First-principles data

Measurements on YZn (Pm-3m) find a volume of 22.56 Å³/atom (diffraction). MACE-MPA-0 (machine-learned potential) gives B2 YZn in Pm-3m a volume per atom of 22.9 A^3/atom.
PBEsol gives SrGa$_4$ in I4/mmm a calculated E$_g$ of 0.00 eV.
Measurements on BaTiO3 (R3m) find a = 5.654, c = 6.954 Å (diffraction). Measurements on BaTiO3 (P4mm) find a density of 6.02 g/cm³ (300 K). PBEsol predicts that rhombohedral barium titanate has a cell parameter a of 5.635 Å, a c lattice constant of 6.923 Å, a crystallographic density D$_x$ of 6.102 g/cm^3, an average distance from each atom to its closest neighbor of 2.064 Å and a minimum distance from Ti to its nearest neighbors of 1.889 Å.
As measured, NiAs (niccolite, P63/mmc) at ambient pressure has a band gap of 0 eV (metallic, no gap). LDA gives nickeline (nickel arsenide) (under 8 GPa) a calculated E$_g$ of 0.00 eV.
PBEsol predicts that Li$_3$Au in Fm-3m (-1.5% [001] uniaxial strain) (remark: doubtful: the differences between the cells may be largely numerical noise or rounding) has an orientation-averaged ρλ product of 12.07 10⁻¹⁶ Ω m², a (ρλ)_ab of 12.03 10⁻¹⁶ Ω m² and a c-axis resistivity–mean free path product of 12.16 10⁻¹⁶ Ω m².
PBEsol predicts that zinc-blende cadmium selenide ((001) biaxial strain, ε$_∥$ = +1.6%, ε$_⊥$ = 0) has an average distance from each atom to its closest neighbor of 2.665 Å, a minimum distance from Cd to its nearest neighbors of 2.665 Å and a longest Cd–neighbour distance in the first coordination sphere of 2.665 Å.
PBEsol gives MgAl$_2$Se$_4$ spinel a conduction-band effective mass of 0.36 m₀.
PBEsol+D3(BJ) gives L10 AuCu ((001) biaxial strain, ε$_∥$ = +1.5%, ε$_⊥$ = 0) a density of states N(E) averaged over approximately E$_F$ ± 0.2 eV of 0.309 states/eV per atom, a mean Fermi speed of 11.01 10⁵ m/s, a strain energy of 7.038 meV/atom and an average of the two in-plane principal stresses (tension taken as positive) of 5.630 GPa.
Experimentally, GaN (P63mc) has a highest zone-centre phonon of 692 cm⁻¹ (300 K, inelastic x-ray scattering). PBEsol gives GaN (gallium nitride) (remark: without LO-TO splitting) a highest-frequency Γ mode without LO–TO splitting of 677 cm-1.
PBEsol predicts that Hf2Ga in I4/mcm has an E$_{form}$ of -0.44 eV atom⁻¹.
When ZnSe (F-43m) is measured, the longitudinal speed of sound is 4.27 km/s (298 K), the transverse speed of sound is 2.46 km/s and the Debye temperature is 273 K (cubic, 300 K). PET-OMAD-S (machine-learned potential) predicts that zinc-blende ZnSe in F-43m has a longitudinal sound velocity v$_l$ (polycrystalline) of 4.308 km/s, a v$_t$ (polycrystal) of 2.277 km/s and a Debye temperature from elastic constants of 269.0 K.
MACE-MPA-0 (machine-learned potential) gives CsCl-type YRh (remark: without LO-TO splitting) a highest-frequency Γ mode without LO–TO splitting of 139 cm-1.
Experiment gives PbTiO3 (P4mm) a = 3.904, c = 4.15 Å (tetragonal perovskite, 298 K). PBEsol predicts that macedonite (lead titanate) (remark: doubtful) has a c lattice constant of 4.190 Å.
PBE gives hcp lanthanum (under 8 GPa) (remark: doubtful) a density of states N(E) averaged over approximately E$_F$ ± 0.2 eV of 1.516 states/eV per atom.
Measurements on unstrained BeSe (F-43m) find a band gap of 4.2 eV. GW (G0W0@PBE) predicts that zinc-blende BeSe in F-43m (-0.75% biaxial strain in the (001) plane) has a calculated E$_g$ of 3.72 eV.
Experimentally, TiCu2Al (Fm-3m) at ambient pressure has a volume of 13.66 Å³/atom (diffraction). PBEsol gives Heusler TiCu$_2$Al (under 4 GPa) a volume per atom of 12.9 A^3/atom.